Simulation summary

Crystal, Symmetry, System, Functional, Remark, Result, experiment
Pt5Ag, Cmmm, "(010) surface, 11.8 Å film", r²SCAN, -, E_vac − E_F 5.7 eV, -
monoclinic ordered Sn₀.₃₇₅Si₀.₆₂₅, #6, "Er-on-Sn substitution (site 1 of 3), 1 out of 12", HSE06, doubtful, net spin magnetic moment per cell 2.75 μB; largest local spin magnetic moment μ_spin 2.937 μB, -
orthorhombic TiCoAl, #63, "(100) surface plane, 7.7 Å thick film", HSE06, -, E_vac − E_F 4.1 eV, -
monoclinic Ga₂NAs, #8, "neutral Ga-site vacancy (next to 2 As and 2 N), 32 atoms per supercell", r²SCAN, -, "near-Fermi-level density of states (DOS, window half-width ≈ 0.4 eV) 0.203 states/eV per atom", -
tetragonal Sc₂FeAu, #123, "neutral Fe-site vacancy, 32 atoms per supercell", PBEsol, -, "near-Fermi-level density of states (DOS, window half-width ≈ 0.4 eV) 0.635 states/eV per atom", -
Fe3Al2Si3, P-1, "Se substituting for Si (11-fold site), 1 in 12", PBEsol+SOC, -, net spin magnetic moment per cell 1.999 μB; largest local spin magnetic moment μ_spin 0.430 μB; maximum on-site orbital magnetic moment (absolute value) 0.007 μB, -
cubic CeCr₄Mn₃O₁₂, #204, "neutral Cr-site vacancy, 40 atoms per supercell", r²SCAN, not the ground state, "near-Fermi-level density of states (DOS, window half-width ≈ 0.4 eV) 0.315 states/eV per atom; spin polarization around the Fermi energy 97.80 %; net spin magnetic moment per cell 44 μB; largest local spin magnetic moment μ_spin 3.803 μB", -
rhombohedral SiP, #160, -, rVV10, doubtful: the gap is so narrow that the bands may be inverted, electron effective mass m* 0.30 m0, -
CsLi2H6N3, Cmcm, -, r²SCAN, -, unit-cell edge length a 8.675 angstrom; cell length b 11.12 angstrom; lattice parameter c 5.378 angstrom, "a = 8.726, b = 11.151, c = 5.445 Å (diffraction, on the paper's own axes)"
tetragonal Fe₅Co₃Pd₂, #123, "(110) surface plane, 7.7 Å thick film", PBEsol, -, E_vac − E_F 4.9 eV, -
tetragonal AgInTe₂, #122, "P-on-In substitution, 1 out of 8", LDA, doubtful: it includes the strain energy of another functional's geometry, energy of substitution 2.2 eV, -
CrF5, Pbcm, "Mn substituting for Cr, 1 in 4", rVV10, -, calculated energy separation between the highest filled and lowest empty states 0.000 eV, -
monoclinic As₂SSe₂, #12, -, r2SCAN+D4, -, mean atomic volume 22 Å³/atom, -
Y4AgIn, P4/mmm, "(110) surface, 10.0 Å film", HISS, -, E_vac − E_F 3.1 eV, -
cubic ScHfCuGa, #216, -, TM, -, "near-Fermi-level density of states (DOS, window half-width ≈ 0.4 eV) 0.770 states/eV per atom", -
tetragonal Zr₂PtGe₂, #127, -, r²SCAN, -, formation energy from the elements -0.9 eV atom⁻¹, -
monoclinic Zr₂FeSi₂, #12, "(010) surface plane, 3.9 Å thick film", r²SCAN, "doubtful: the cells may be in different spin or electronic states, so their differences needn't come from the stated change", E_vac − E_F 4.2 eV, -
monoclinic BaCuBSe₃, #12, -, r²SCAN, -, mean atomic volume 25 Å³/atom, -
orthorhombic NiTi, #62, "(010) surface plane, 8.1 Å thick film", HSE06, -, "near-Fermi-level density of states (DOS, window half-width ≈ 0.2 eV) 0.708 states/eV per atom", -
K2PdF4, C2/m, -, HSE06, -, calculated band gap 4.3 eV, -
monoclinic ordered HfS₁.₇₅Se₀.₂₅, #8, "freestanding sheet, 2-layer", rev-vdW-DF2, doubtful, electron affinity (EA) 5.3 eV, -
hexagonal KCuS, #194, -, RS-DDH, -, calculated largest spacing between adjacent energy levels near the Fermi level 1.918 eV; calculated energy separation between the highest filled and lowest empty states 1.918 eV, -
rhombohedral CaGa₂As₂O₇, #155, -, HSE06, doubtful, hole effective mass (harmonic mean over directions) 1.950 m0, -
double perovskite Sr₂YTaO₆, -, -, PBEsol, -, formation energy from the elements -3.3 eV atom⁻¹, -